At the rSCAN level, WTaGeSi3 in Cm shows a density of states within about 0.2 eV of the Fermi level of 0.223 states/eV per atom. At the GLLB-SC level, YAl3O6 in C2/m ((001)-plane biaxial strain: -1.2%) shows a mean electron mass of 0.45 m_e. At the GFN1-xTB (tight binding) level, beta-GaN shows a shear modulus (Hill average) of 54.47 GPa, a Young's modulus (Hill average) of 137.7 GPa, an elastic constant C11 of 147.4 GPa, an elastic constant C12 of 72.34 GPa, an elastic constant C44 of 69.88 GPa and a Poisson's ratio (Hill average) of 0.264. Experimentally, it has a C11 of 285 GPa (4.7 K, picosecond acoustics). Experimentally, GaN (F-43m) has a Young's modulus of 293 GPa (film, Berkovich nanoindentation), a C12 of 149 GPa (film, 515 nm, 295 K, surface Brillouin scattering) and a C44 of 157.7 GPa (film, 515 nm, 295 K, surface Brillouin scattering). Experimentally, GaN (P63mc) has a shear modulus of 118 GPa and a Poisson's ratio of 0.255 (isotropic average of measured elastic constants). At the GGA-PBE level, PbSiGe2 in R3m (-1% biaxial strain in the (11-20) plane) shows a calculated band gap of 0.00 eV. According to GGA-PBEsol, MgIn2H8 in P-3m1 (remark: doubtful: it includes the strain energy of another functional's geometry) has an energy of formation of 0.10 eV/atom. According to GGA-PBE, ordered W0.5Mo0.5Co3 in P-6m2 ((11-20)-plane biaxial strain: +1.6%) has a lattice constant a of 5.151 Å, a lattice constant c of 4.153 Å, a density of 11.17 g/cm³, a mean distance to the nearest neighbour of 2.489 Å, a shortest distance from Co to its first shell of neighbours of 2.457 Å and a longest distance from Co to its first shell of neighbours of 2.654 Å. At the GGA-PBEsol level, CaHgCl3 in R3c shows a density of states within about 0.2 eV of the Fermi level of 0.524 states/eV per atom. According to LDA, MgLa2O4 in I4/mmm (uniaxial [110] strain of +2.4%, laterally clamped) (remark: doubtful) has a hole mass (harmonic mean over directions) of 1.813 m_e.